How well do first-principles methods describe C10H7Br2NO2 (P-1)?

Volume
- calculated, r2SCAN+rVV10: 11.5 Å³/atom
- measured: 11.87 Å³/atom (120 K, diffraction)